First-principles data

Ba₂AlTaO₆ (Fm3̄m, #225) by HSE (remark: without LO-TO splitting) -> highest phonon wavenumber at q = 0 (without LO–TO splitting) 798 cm-1
hexagonal La₂O₃ by r²SCAN -> volume per atom 16.4 Å³ per atom [experiment: La2O3 (Ia-3): volume = 18.62 Å³/atom (diffraction)]
ZrPtNiZn (Imm2, #44) by GGA-PBEsol -> density of states within about 0.4 eV of the Fermi energy 0.654 states/eV per atom, highest zone-center phonon frequency of the computed cell 216.2 cm-1
La₂LuScO₆ (P2₁/c, #14) by HSE -> calculated smallest valence-to-conduction band gap at the same k-point 6.117 eV